formula	space group	case	theory	volume per atom [A^3/atom]	experiment
orthorhombic GaNb3O9	Pmma	-	r²SCAN	12	-
CuV2Te4	Pm	-	r²SCAN	25	-
monoclinic ScV2O6	P2_1/c	-	r²SCAN+U	10	-
orthorhombic Nb5InC2	Immm	-	r²SCAN	15	-
monoclinic calcium gallate	-	-	r²SCANh	13	volume 13.29 Å³/atom (diffraction)
monoclinic Zn2Ge3O8	C2/m	-	r²SCAN	10	Zn2Ge3O8 (P4332): volume 10.65 Å³/atom (diffraction)
tetragonal Sr7SnSb2O2	I4/mmm	spin-restricted	r²SCAN	29	-
trigonal ordered In0.5Ga0.5N	P3m1	-	HSE	13	-